Calculated properties

When GdFeO3-type BaS₃Zr (at the r2SCAN+rVV10 geometry) is calculated with LC-ωPBE, the calculated band gap is 6.3 eV. In experiments on it, the band gap is 1.85 eV (distorted perovskite, ceramic, optical measurement).